- magnesium niobate (MgNb<sub>2</sub>O<sub>6</sub>) in Pbcn, No. 60: PBE+D3 V/N 11 Å^3/atom [measured: volume 11.31 Å³/atom (diffraction)]
- Zr5Ge3 in P63/mcm: revPBE+D3 V/N 19 Å^3/atom
- h-lutetium manganite in P6<sub>3</sub>cm, No. 185: r2SCAN+U V/N 12 Å^3/atom [measured: volume 11.98 Å³/atom (diffraction)]
- Pb<sub>2</sub>V<sub>2</sub>O<sub>5</sub>(SeO<sub>3</sub>)<sub>2</sub> in P-1, No. 2: RPBE (remark: it relaxed far from the starting structure) V/N 21 Å^3/atom [measured: volume 14.04 Å³/atom (293 K, diffraction)]
- B20 CoSi in P213: BEEF-vdW V/N 11 Å^3/atom
- D024 ZrPd<sub>3</sub> in P6<sub>3</sub>/mmc, No. 194: vdW-DF2 V/N 18 Å^3/atom [measured: volume 15.74 Å³/atom (diffraction)]
- NaLiHSiB3O8 in P21/c: optB86b-vdW V/N 10 Å^3/atom [measured: volume 9.90 Å³/atom (298 K, diffraction)]
- Ba<sub>2</sub>ZnV<sub>2</sub>O<sub>8</sub> in P2<sub>1</sub>/c, No. 14: r2SCAN meta-GGA V/N 15 Å^3/atom [measured: volume 15.12 Å³/atom (diffraction)]
- ferroelectric strontium bismuth niobate: BLYP V/N 15 Å^3/atom [measured: volume 13.53 Å³/atom (diffraction)]
- bismuth oxide iodate (BiO(IO<sub>3</sub>)) in Pca2<sub>1</sub>, No. 29: r2SCAN+rVV10 V/N 15 Å^3/atom [measured: volume 14.96 Å³/atom (296 K, diffraction)]
- rock-salt cesium hydride: vdW-DF-cx V/N 31 Å^3/atom [measured: volume 32.40 Å³/atom (diffraction)]
- TlPbI3 in Cmcm: r2SCAN0 V/N 42 Å^3/atom [measured: volume 40.81 Å³/atom (diffraction)]
- indium(III) chloride (InCl<sub>3</sub>) in C2/m, No. 12: revTPSS V/N 34 Å^3/atom
- hexagonal cadmium selenide: LAK V/N 30 Å^3/atom [measured: volume 28.05 Å³/atom (diffraction)]
- cotunnite-type PbBr2 in Pnma: revPBE+D3 V/N 30 Å^3/atom [measured: volume 30.34 Å³/atom (diffraction)]
- stannite copper cadmium tin selenide in I-42m, No. 121: optB86b-vdW V/N 25 Å^3/atom [measured: volume 24.26 Å³/atom (diffraction)]
- MgCu2-type CePt<sub>2</sub>: rev-vdW-DF2 V/N 19 Å^3/atom
- alpha-KHF2 in I4/mcm: HSEsol V/N 13 Å^3/atom [measured: volume 13.68 Å³/atom (diffraction)]
- CeCoIn5 in P4/mmm: AM05 V/N 22 Å^3/atom [measured: volume 22.80 Å³/atom (diffraction)]
- B33 ZrNi in Cmcm, No. 63: r2SCAN+rVV10 V/N 16 Å^3/atom [measured: volume 16.65 Å³/atom (diffraction)]
- CsLu<sub>7</sub>S<sub>11</sub> in Cmce, No. 64: DFT (PBE) V/N 26 Å^3/atom [measured: volume 25.13 Å³/atom (293 K, diffraction)]
- L12 FePd<sub>3</sub> in Pm-3m, No. 221: rVV10 V/N 15 Å^3/atom
- La<sub>3</sub>Si<sub>2</sub> in P4/mbm, No. 127: PET-OMATPES (a learned potential that was trained on r2SCAN), at its own relaxed structure and not DFT's V/N 28 Å^3/atom
- SrAuSi3 in I4mm: vdW-DF2 V/N 22 Å^3/atom